r2SCAN gives CaPt3Si2 (space group No. 191) a ν (Hill average) of 0.340, a polycrystalline longitudinal sound velocity of 4.665 km/s, an aggregate shear-wave velocity VS of 2.296 km/s and a Debye characteristic temperature from elastic data of 298.6 K. r2SCAN gives CuHg2AlSe4 (space group No. 8) a mean distance d_avg of the 4 nearest atoms from the Al site of 2.460 Å. PBEsol predicts that UFeSe3 (space group Cmcm) has an average volume per atom of 19 A^3/atom. rev-vdW-DF2 gives Pd3SeS5 (space group R3) (+2% biaxial strain in the (0001) plane) an electronic DOS in a window of about ±0.2 eV centered on the Fermi energy of 0.355 states/eV per atom, an E(ε) − E(0) of 7.302 meV per atom and a half-trace of the in-plane stress tensor (compression negative) of 3.341 GPa. HSE06 gives In4AlP3As2 (space group No. 44) a computed lowest direct band-gap energy E_dir of 1.200 eV and an optical transition energy (median) of 4.682 eV. SevenNet-0 (machine-learned potential) gives Ba2AuO2F (space group No. 166) a wavenumber of the lowest-lying optical phonon at the Brillouin zone centre (negative if imaginary) of 38.39 cm⁻¹. PBEsol predicts that SrScAgTe3 (space group No. 11) has a formation energy from the elements of -1.1 eV/atom. r2SCAN+D3(BJ) gives C3H12AlN (space group No. 160) (+2.4% biaxial strain parallel to (11-20)) an E(ε) − E(0) of 0.364 meV per atom and a half-trace of the in-plane stress tensor (compression negative) of 0.230 GPa. HSE06 gives MnAu8Cu2 (space group No. 12) (-0.75% biaxial strain parallel to (100)) a computed band gap Eg of 0.0 eV. LDA predicts that TaV2C2 (space group No. 71) has an electronic DOS in a window of about ±0.2 eV centered on the Fermi energy of 0.492 states/eV per atom. PBE predicts that Sr2Co2As3 (space group C2/m) has a largest atomic spin magnetic moment of 0.060 Bohr magnetons. MS-B86bl gives IrSi (space group No. 59) a formation energy from the elements of -0.5 eV/atom. In the lab, IrSi (Pnma) shows a formation enthalpy of -127.6 kJ/mol (powder, high-temperature mixing calorimetry). PET-OMat-S (machine-learned potential) gives IrCo2PtSi4 (space group No. 47) (remark: without LO-TO splitting) a top zone-centre optical mode of 348 cm⁻¹. HSE06 gives Ti8Co4SnSb3 (space group No. 8) (remark: doubtful: it includes the strain energy of another functional's geometry) a formation energy from the elements of -0.3 eV/atom. r2SCAN gives SrMg3PbN4 (space group No. 8) (uniaxial [001] strain of +3%, laterally clamped) an average nearest-neighbor distance ⟨dNN⟩ of 2.168 Å, a shortest N–neighbor distance in the first coordination shell of 2.055 Å and a largest N–ligand distance in the first coordination shell of 2.427 Å. r2SCAN+D3(BJ)-ATM gives Zr4Pd3Au (space group No. 6) an average volume per atom of 19 A^3/atom. HSE06 predicts that LaYSn2Sb2O12 (space group No. 157) (+0.75% biaxial strain parallel to (0001)) has a computed lowest direct band-gap energy E_dir of 3.611 eV. MS2 gives pyrite-type TiO2 (space group Pa-3) an average volume per atom of 10 A^3/atom. Measurements on TiO2 (P42/mnm) find a volume of 10.39 Å³/atom (300 K, diffraction). HISS gives Ca2PtNi3 (space group R-3m) an elastic modulus C33 of 187.4 GPa, an elastic modulus C44 of 47.46 GPa, a ν (Hill average) of 0.305, a polycrystalline longitudinal sound velocity of 4.691 km/s, an aggregate shear-wave velocity VS of 2.486 km/s and a Debye characteristic temperature from elastic data of 328.2 K. PBEsol gives KNbS2 (space group No. 187) (remark: without LO-TO splitting) a top zone-centre optical mode of 412 cm⁻¹. LDA gives Ru3Si2B2 (space group Cmmm) an electronic DOS in a window of about ±0.2 eV centered on the Fermi energy of 0.317 states/eV per atom. PBEsol predicts that Cs4PtO4 (space group No. 12) (+1.5% biaxial strain parallel to (001)) has an electronic DOS in a window of about ±0.2 eV centered on the Fermi energy of 1.286 states/eV per atom, an E(ε) − E(0) of 2.138 meV per atom and a half-trace of the in-plane stress tensor (compression negative) of 0.956 GPa. PET-OMat-S (machine-learned potential) gives Sc4RhCu2Pb (space group No. 166) an elastic modulus C44 of 36.05 GPa, a ν (Hill average) of 0.324, a polycrystalline longitudinal sound velocity of 4.354 km/s, an aggregate shear-wave velocity VS of 2.224 km/s and a Debye characteristic temperature from elastic data of 278.1 K. PBEsol gives FeCdGe2As4 (space group No. 82) a formation energy from the elements of 0.1 eV/atom.